Computed values

## GaInMgS₄ (space group I4̄)
r²SCAN+rVV10 results
V/N: 23.1 Å³ per atom

## AuNa₂Sb (space group R3m)
r²SCAN+rVV10 results
V/N: 23.8 Å³ per atom
experiment: AuNa2Sb (Cmcm): volume = 25.62 Å³/atom (diffraction)

## H₃Ti₂ (space group Pn3̄m), spin polarization neglected
DFT (r2SCAN) results
V/N: 8.3 Å³ per atom

## Rb4(TeO3)Te (space group P3m1)
DFT (r2SCAN) results
V/N: 29.2 Å³ per atom

## NiPt₂Zr (space group P4/mmm)
DFT (r2SCAN) results
V/N: 15.2 Å³ per atom

## CdNa₂Se₂ (space group P3m1)
r²SCAN+rVV10 results
V/N: 24.6 Å³ per atom

## Cd5Te4I2 (space group P-3m1)
optB86b-vdW results
V/N: 36.3 Å³ per atom

## CeThO4 (space group P4/mmm)
r²SCAN+D4 results
V/N: 14.0 Å³ per atom

## Te₃TlY₂ (space group P3̄m1)
DFT (r2SCAN) results
V/N: 32.9 Å³ per atom

## CuLi₂Sn₂ (space group P3̄m1)
DFT (r2SCAN) results
V/N: 18.8 Å³ per atom

## F₃H₆InN₂ (space group C2/m)
r²SCAN+rVV10 results
V/N: 9.2 Å³ per atom

## Cl₂KNa (space group Pmmn)
r²SCAN+rVV10 results
V/N: 26.1 Å³ per atom

## Zr3Mo2Ga3B (space group P63/mcm)
DFT (r2SCAN) results
V/N: 16.3 Å³ per atom

## OsTaV (space group P3̄m1)
DFT (r2SCAN) results
V/N: 15.0 Å³ per atom

## LiNpO₅Si (space group Cc)
DFT (r2SCAN) results
V/N: 13.8 Å³ per atom

## AuRbTe (space group P6̄m2)
r²SCAN+rVV10 results
V/N: 32.9 Å³ per atom
experiment: AuRbTe (P63/mmc): volume = 32.81 Å³/atom (diffraction)